Within r²SCAN, RhFeHf2 [P4/mmm, No. 123] is found to have an atomic volume of 16.5 A^3/atom.

Co2BaSbF8 [P-1, No. 2] was studied in r²SCAN+U, where its atomic volume equals 15.5 A^3/atom.

UY3K4Te8 [R-3m, No. 166] was studied in r²SCAN+rVV10, where its atomic volume equals 35.5 A^3/atom.

KBeCrTe3 [Cmcm] was studied in r²SCAN+rVV10, where its atomic volume equals 27.4 A^3/atom.

C6H8CdClO3P [C2/c, No. 15] was studied in r²SCAN+rVV10, where its atomic volume equals 10.7 A^3/atom. In experiments on it, the volume is 11.03 Å³/atom (diffraction).

Li2TeO3 [C2/c] was studied in r²SCAN+rVV10, where its atomic volume equals 13.1 A^3/atom. As measured, Li2TeO3 (C2/m) has a volume of 27.53 Å³/atom (diffraction).

Pt2Ca2Sb [C2/c, No. 15] was studied in r²SCAN, where its atomic volume equals 22.3 A^3/atom.

Within r²SCAN+rVV10, BeCsP [P4/nmm, No. 129] is found to have an atomic volume of 30.3 A^3/atom.

AlGa2MnSe6 [C2/c, No. 15] was studied in r²SCAN, where its atomic volume equals 22.6 A^3/atom.

CHAgO2 [Pccn, No. 56] was studied in r²SCAN+rVV10, where its atomic volume equals 11.4 A^3/atom.

Within r²SCAN+rVV10, PuZn2Br8 [C2/m, No. 12] is found to have an atomic volume of 31.3 A^3/atom.

Zn6Ag5Pt [Immm, No. 71] was studied in r²SCAN, where its atomic volume equals 15.3 A^3/atom.